First-principles data

| Formula | Space group | Case | Theory | Mean atomic volume [A^3/atom] | lab value |
|---|---|---|---|---|---|
| zinc hydroxyfluoride | Pnma, #62 | - | r²SCAN+rVV10 | 9.2 | volume 9.38 Å³/atom (diffraction) |
| barium cobalt orthosilicate | I-4, #82 | - | r²SCAN+U | 16.6 | - |
| strontium tantalum oxynitride | Ima2, #46 | - | r2SCAN | 13.3 | - |
| CrB | Cmcm | no spin | r2SCAN | 8.2 | CrB (Cmcm): volume 8.55 Å³/atom (diffraction) |
| BaPdTe | P6_3/mmc, #194 | - | PBE | 29.8 | - |
| chalcopyrite copper gallium diselenide | I-42d, #122 | - | HSE06 | 22.2 | volume 21.76 Å³/atom (293 K, diffraction) |
| CeSeSI2 | C2/m, #12 | - | r²SCAN+rVV10 | 35.5 | - |
| RbLi4Br5 | P21 | - | r²SCAN+rVV10 | 27.8 | - |